MgZnO2 (Pna2_1, #33) | HSE06 | computed min. direct gap: 3.87 eV | ρ: 4.26 g/cm^3 | E_hull (compound itself excluded from the hull): 40 meV/atom [measured: MgZnO2 (alloy, P63mc): band gap 4.5 eV (film)]
Rb2TiO3 (Cmce, #64) | HSE06 | computed min. direct gap: 5.57 eV | computed E_g^SOC: 5.54 eV | ρ: 3.64 g/cm^3 | E_hull (compound itself excluded from the hull): -37 meV/atom
Ba5BiIr4O18 (P1, #1) | HSE06 | computed min. direct gap: 1.82 eV
ScIrO4 (P21/c) | r2SCANh | computed min. direct gap: 1.19 eV | ρ: 7.51 g/cm^3 | E_hull (compound itself excluded from the hull): 41 meV/atom
Bi2GeTe4 (R-3m, #166) | HSE06 | computed min. direct gap: 1.09 eV | computed E_g^SOC: 0.10 eV [measured: band gap 0.18 eV, band gap 0.2 eV]
Li4SiS4 (Cmcm) | HSE06 | computed min. direct gap: 4.13 eV
Zn2SeS (P-4m2, #115) | HSE06 | computed min. direct gap: 2.81 eV
BiScTe3 (R3m) | HSE06 | computed min. direct gap: 1.30 eV